At the PBE level, Ti2CSi (Pmmn) (at 3 GPa) shows a volume of 13.0 Å^3/atom. According to r2SCAN+D3(BJ), Sn3Se2S4 (P-1) has a volume of 24.1 Å^3/atom. According to PBE+U, monoclinic TlFePO4 (C2/c, No. 15) has a volume of 16.2 Å^3/atom. According to SevenNet-l3i5 (machine-learned potential), FePt5 (P-3m1) has a volume of 14.8 Å^3/atom. At the PBE level, hexagonal yttrium cobalt nickel phosphide (Y2Co3Ni9P7) (P-6, No. 174) shows a volume of 12.2 Å^3/atom. According to PBEsol, rhombohedral ordered Cd0.25Mg0.75S0.25Se0.75 (R3m, No. 160) has a volume of 25.7 Å^3/atom. Experimentally, Ag2SiO3 (P212121) has a volume of 13.35 Å³/atom (diffraction). At the PBEsol level, orthorhombic silver metasilicate (Ag2SiO3) (Cmcm, No. 63) shows a volume of 14.3 Å^3/atom. Experimentally, Nb (Im-3m) has a volume of 18.56 Å³/atom (diffraction). According to SCAN, cubic niobium metal (Nb) (Im-3m, No. 229) has a volume of 18.1 Å^3/atom.